DFT results

As measured, MoTe2 (1T' (monoclinic), P21/m) has a work function of 4.5 eV (film, UPS). A sheet of MoTe2 [P21/m] (1 layer) was studied in DFT-LDA, where its work function equals 4.67 eV. Within DFT-LDA, Sc6YGaN8 [#2] (remark: doubtful: it includes the strain energy of another functional's geometry) is found to have an energy of mixing from Sc3YN4 and Sc3GaN4 in the C2/m structure of 20.09 meV/atom. Within PBE+D3, KRb3Cd4Cl12 [#229] (remark: doubtful: it includes the strain energy of another functional's geometry) is found to have an energy of mixing from RbCdCl3 and KCdCl3 in the Pm-3m structure of -0.044 meV/atom. A sheet of HfZrTiSe6 was studied in HSE, where its calculated widest gap near the Fermi level equals 0.839 eV and its calculated gap between filled and empty levels equals 0.839 eV. Within LDA (VWN), a (10-10)-oriented surface of HfN (hafnium nitride) [#194] (slab thickness = 13.6 Å) (remark: doubtful: it includes the strain energy of another functional's geometry) is found to have a surface energy of 2.60 J/m2. A neutral oxygen vacancy in LaAgO2 [#194] (32-atom supercell, elemental reference states) was studied in MACE-MPA-0 (machine-learned potential), where its formation energy equals 4.31 eV. Within PBE+D3, Sb2SeSI2 [#26] is found to have a calculated band gap of 1.28 eV. a (100)-oriented AgInBi surface [#44] (slab thickness = 8.0 Å) was studied in PET-OMat-S (machine-learned potential), where its surface energy equals 0.30 J/m2. Within HSE03, the (10-11) surface of ilmenite NiTiO3 [R-3] (8.4 Å film) is found to have a calculated band gap of 3.30 eV. Within rev-vdW-DF2, the (001) surface of Pd4S [P-421c] (11.1 Å film) (remark: doubtful: it includes the strain energy of another functional's geometry) is found to have a surface energy of 1.57 J/m2. K2BiSbF12 [#65] was studied in GGA-PBE, where its mean electron effective mass equals 2.37 m_e. a (010)-oriented HfTiSi4 surface [#38] (slab thickness = 5.4 Å) was studied in PET-OMAD-S (machine-learned potential), where its surface energy equals 2.11 J/m2.